Computed values

## Fe5Co2Pd2Ni (Amm2)
EAM (force field) results
remark: doubtful: it relaxed to a cell whose proportions differ from the given one's by over 8%
volume: 12.1 Å^3/atom

## BiS₃Sb (Cm, monoclinic)
mBJ results
calculated minimum direct energy gap: 1.107 eV

## Ni₄O₈SiTi (F4̄3m, cubic)
PBEsol+U results
largest single-site spin moment (m_max): 1.666 Bohr magnetons

## Ag₃Ni₃Sb₂ (P4mm, tetragonal)
MACE-MPA-0 (machine-learned potential) results
remark: without LO-TO splitting
ω_max(Γ): 180 cm⁻¹

## Co₂Ga₆Tm₃Y (P6₃/mmc, hexagonal)
DFT (PBE) results
a-axis lattice constant: 8.709 Å
c lattice constant: 6.929 Å

## AlGa₄InN₆ (P3m1, trigonal), uniaxial [0001] strain of -2%
GFN1-xTB (tight binding) results
volume: 13.3 Å^3/atom

## w-BN (P6₃mc, hexagonal), uniaxial [0001] strain of -3%
r2SCAN meta-GGA results
volume: 5.7 Å^3/atom
expt.: unstrained BN (F-43m): volume = 5.91 Å³/atom (diffraction)

## alpha-N₄Si₃ (P31c, trigonal), under biaxial strain of +3% in the (0001) plane, other dimensions fixed
GFN1-xTB (tight binding) results
calculated minimum direct energy gap: 4.388 eV
expt.: unstrained N4Si3 (P31c): optical gap = 5.6 eV (powder, diffuse reflectance edge)

## Cs₂S₄Si (C2/m, monoclinic)
PET-MAD-S 1.6 (machine-learned potential) results
softest optical mode frequency at q = 0 (negative if unstable): 39.29 cm⁻¹

## Ge₃O₈Sn (P2, monoclinic), uniaxial [001] strain of -2%
r2SCAN meta-GGA results
effective mass of electrons: 0.23 m_e

## HfN₈Si₅ (F4̄3m, cubic)
PET-OMAD-S (machine-learned potential) results
E_f: -1.11 eV/atom

## LaLuAl2O6 (P-3m1), at 12 GPa
DFT-LDA results
calculated energy band gap: 3.54 eV

## rutile GeO2 (P42/mnm), -1.5% biaxial strain in the (001) plane
DFT (PBE) results
remark: without LO-TO splitting
ω_max(Γ): 813 cm⁻¹
expt.: unstrained GeO2 (rutile, P42/mnm): highest zone-centre phonon = 870 cm⁻¹ (B2g Raman)

## I₆Rb₂Te (Fm3̄m, cubic)
r2SCAN meta-GGA results
volume: 45.3 Å^3/atom

## zinc-blende AlP (F-43m)
DFT (PBEsol) results
volume: 20.5 Å^3/atom

## CoF₄Pd (Cmmm, orthorhombic), ε_biax = +1.5% in the (001) plane
DFT (PBE) results
magnetic moment per atom: 0.19 μB/atom